Crystal; Symmetry; System; Functional; Computed smallest valence-to-conduction band gap at the same k-point [eV]; experiment
ordered GaTe0.5Se0.5; P-6m2, no. 187; -2.4% uniaxial strain along [11-20]; HSE06; 0.949; GaTe0.5Se0.5 (alloy, monoclinic, C2/m): band gap = 1.8 eV (nanostructure, photoluminescence)
OsSe2; Pnnm; on the lattice of FeSe2; GW (G0W0@PBE); 1.273; -
Pb3Si3N8; R3, no. 146; on the lattice of Hf3Si3N8; PBEsol; 0.604; -
arsenic selenide (As2Se3); C2/m, no. 12; -2% biaxial strain in the (100) plane; r²SCAN; 0.649; unstrained As2Se3 (phase not stated): smallest direct gap = 2.0 eV (single crystal, 300 K, optical absorption)
Mg2CdZnTe4; Cm, no. 8; -; r2SCANh; 2.366; -
Suzuki phase Li6MgF8; -; +2% biaxial strain in the (110) plane; PBEsol; 8.132; -
Ge8SSe7; Pm; -1.5% biaxial strain in the (001) plane; HSE06@PBE; 0.854; -
Cd2MgSeTe2; P3m1, no. 156; -; PBE0@PBE; 1.859; -
Pb5Ge3O8; Cm, no. 8; -; r²SCAN; 0.859; -
Ga2In3AlN6; Pmm2, no. 25; at 4 GPa; PBEsol; 0.451; -
rutile TiO2; P42/mnm; -; GW (G0W0@PBE); 3.041; smallest direct gap = 3.2 eV (rutile)
indium monotelluride (InTe); P63/mmc, no. 194; on the lattice of InSe; HSE06; 1.908; unstrained InTe (I4/mcm): band gap = 0.22 eV (polycrystal, optical absorption)